First-principles data

mBJ predicts that GaIrS in Pmn2$_{1}$ has a computed lowest direct bandgap of 1.169 eV.
r2SCAN meta-GGA gives AlGaN$_{2}$ in Pmmn (shear strain of +1.5% between the [010] and [001] directions) an energy difference ΔE with respect to the unstrained lattice of 1.725 meV/atom and a shearing stress of 4.167 GPa.
r2SCAN meta-GGA predicts that AgAu$_{2}$O$_{6}$Pd$_{3}$ in P2/m has a volume per atom of 14 A^3/atom.
DFT (PBEsol) gives Cd$_{4}$Hg$_{2}$S$_{3}$Se$_{2}$Te in Cm a S-wave velocity of the polycrystalline material of 1.551 km/s and a Debye temperature from elastic constants of 172.5 K.
HISS gives ScAg2Si2 in I4/mmm (remark: without LO-TO splitting) an ω$_{max}$(Γ) of 553 cm⁻¹.
EAM (force field) predicts that AlTiZr$_{2}$ in P4/mmm has a volume per atom of 21 A^3/atom.
SG4 gives TaNbPt2Au8 in C2/m (on the lattice of TaNbPt2Pd8) a density of states within about 0.4 eV of the Fermi energy of 0.633 states/eV per atom.
r2SCAN meta-GGA gives CuLi$_{2}$P in F$\bar{4}$3m a volume per atom of 12 A^3/atom. When CuLi2P (P-3m1) is measured, the volume is 13.68 Å³/atom (diffraction).
r2SCAN meta-GGA predicts that A15 niobium-tin in Pm$\bar{3}$n (+1% [111] uniaxial strain) (remark: without LO-TO splitting) has an ω$_{max}$(Γ) of 204 cm⁻¹.
r²SCAN+SOC predicts that GeYZn$_{2}$ in Amm2 has a density of states within about 0.2 eV of the Fermi energy of 0.326 states/eV per atom.
HSE06 hybrid DFT predicts that Rb$_{4}$SSe$_{3}$ in P3m1 has a computed lowest direct bandgap of 2.152 eV.
HSE06 hybrid DFT gives strontium carbonate in R3m (under biaxial strain of -2.25% in the (11$\bar{2}$0) plane, other dimensions fixed) a computed bandgap energy of 6.4 eV.
DFT (PBEsol) predicts that Rb2TeBr4I2 in C2/m has a conduction-band effective mass of 0.40 mₑ.
PET-MAD-S 1.6 (machine-learned potential) predicts that Al$_{2}$As$_{2}$In$_{3}$P$_{3}$ in Imm2 (under biaxial strain of +1% in the (001) plane) has an energy difference ΔE with respect to the unstrained lattice of 1.434 meV/atom and an average in-plane stress (tensile positive) of 0.929 GPa.
r²SCAN+D3(BJ) predicts that 4Hb-TaS2 in P63/mmc has a cell parameter a of 3.341 Å, a c-axis lattice parameter of 23.77 Å, a density ρ of 7.086 g/cc, an avg. NN distance r$_{NN}$ of 2.464 Å, a shortest S–neighbor distance in the first coordination shell of 2.459 Å and a longest S–X distance (X = first-shell neighbor) of 2.469 Å. When it is measured, a = 3.332, c = 23.62 Å (4Hb). When TaS2 (2s, P63/mmc) is measured, the density is 6.93 g/cm³ (x-ray).
r²SCAN+D3(BJ) predicts that BiInS$_{6}$Sb$_{2}$ in Cm has a lowest Γ-point phonon frequency excluding acoustic modes (imaginary reported as negative) of 49.55 cm⁻¹.